Computed values

* monoclinic Rb2TeBr4I2 (C2/m): DFT (r2SCAN) (remark: without LO-TO splitting) highest zone-center phonon frequency 184 cm-1
* rhombohedral NaNCO (R3m), at 5 GPa: PET-MAD-S 1.6 (machine-learned potential) volume 12.1 Å³/atom; vs lab value: NaNCO (R3m) at ambient pressure: volume 13.93 Å³/atom (diffraction)
* TiSi3C4 (Amm2): DFT (r2SCAN) lowest optical phonon at the zone centre (negative if imaginary) 199.2 cm⁻¹
* orthorhombic Pb4CdS2Se3 (Imm2): PET-MAD-S 1.6 (machine-learned potential) (remark: without LO-TO splitting) highest zone-center phonon frequency 241 cm-1